Crystal & Symmetry & System & Theory & Remark & Computed band gap [eV] & observed \\
\hline
Na2Li2CaBi2(11-20) surface & R-3m & d_slab = 9.9 Å & DFT-PBEsol & - & 0.53 & - \\
HfMoSi(10-10) surface & P-62m & d_slab = 12.1 Å & DFT (r2SCAN) & - & 0.00 & - \\
AlGa2N3 & Cmc21 & - & HSE06@PBE & - & 3.99 & AlGa2N3 (alloy, P63mc): band gap = 4.09 eV (film, photoluminescence peak) \\
LiTiFePt(110) surface & F-43m & d_slab = 4.2 Å & r2SCAN+rVV10 & doubtful & 0.00 & - \\
Mg5Bi(10-10) surface & R32 & d_slab = 8.0 Å & HSE03 & - & 0.00 & - \\
Sr2MgRhO6(100) surface & I4/m & d_slab = 5.5 Å & DFT (r2SCAN) & not the ground state; doubtful: the gap is so narrow that the bands may be crossed or inverted & 0.06 & - \\
CaAg2GeS4(100) surface & I222 & d_slab = 16.9 Å & PBEsol+D3(BJ) & - & 0.45 & - \\
NiSn6Bi & C2/m & (110) surface, 3.4 Å film & hybrid DFT (HSE06) & - & 0.00 & - \\
Y3NiIn5 & - & (10-10)-cut slab, about 13 Å thick, orientation given in the ordered crystal's axes, with cadmium in place of the outermost indium & hybrid DFT (HSE06) & - & 0.00 & - \\
Ru3PtNi2 & Pmma & - & HSEsol & - & 0.00 & - \\
YbNi2B2C(100) surface & I4/mmm & d_slab = 3.5 Å & hybrid DFT (HSE06) & - & 0.00 & bulk YbNi2B2C (I4/mmm): band gap = 0 eV (a metal, no gap) \\
YHSe2 & P21/m & - & DFT (LDA) & - & 1.57 & - \\
H3OBr & R3m & - & HSE06+D3 & - & 5.73 & - \\
CaRh2GaSi & I4mm & (100) surface, 8.2 Å film & hybrid DFT (HSE06) & - & 0.00 & - \\
HfMnIrRh(110) surface & F-43m & d_slab = 6.6 Å & DFT (r2SCAN) & - & 0.00 & - \\
SrMgGe(001) surface & Pnma & d_slab = 8.5 Å & hybrid DFT (HSE06) & - & 0.33 & - \\
MgPb2Se3 & P-3m1 & - & HSE12 & - & 0.80 & - \\
MnFe3PtPd & - & (110) film, about 8 Å thick (on the ordered crystal's own axes) & hybrid DFT (HSE06) & - & 0.00 & - \\
LiCo6Ge6(10-11) surface & P6/mmm & d_slab = 11.2 Å & hybrid DFT (HSE06) & - & 0.00 & - \\
Cu4Hg2Ge2Te7S & P1 & - & hybrid DFT (HSE06) & - & 0.40 & - \\
SrNiSi3 & I4mm & (100) surface, 12.4 Å film & hybrid DFT (HSE06) & - & 0.00 & - \\
Rb2ZrCl2I4(001) surface & C2/m & d_slab = 19.2 Å & sX-LDA & - & 2.53 & - \\
In3Al2PAs4 & Imm2 & - & HSE12 & - & 1.66 & - \\
Sn2GeS2Se4 & C2/m & freestanding sheet, 2-layer slab & DFT (LDA) & - & 0.34 & - \\
Rb3CrH6(110) surface & Fm-3m & d_slab = 12.3 Å & PBEsol+DMFT & - & 2.48 & - \\
V4Cr3(010) surface & Cm & d_slab = 7.2 Å & r2SCAN+rVV10 & - & 0.00 & - \\
Sb4S2SeTe3 & Cm & freestanding sheet, 3-layer slab & DFT (LDA) & - & 0.00 & - \\
Ta8Ni & I4/mmm & (110) surface, 6.7 Å film & DFT-PBEsol & - & 0.00 & - \\
Cs2CdF4 & I4/mmm & - & DFT-PBEsol & - & 4.05 & - \\
NdH2O2Cl & P21/m & - & DFT (r2SCAN) & - & 2.05 & - \\
CdZn2SeTe2(100) surface & I-4m2 & d_slab = 4.3 Å & HSEsol & - & 2.57 & - \\
BaPd2GeAs & I4/mmm & (100) surface, 4.4 Å film & DFT-PBEsol & - & 0.00 & - \\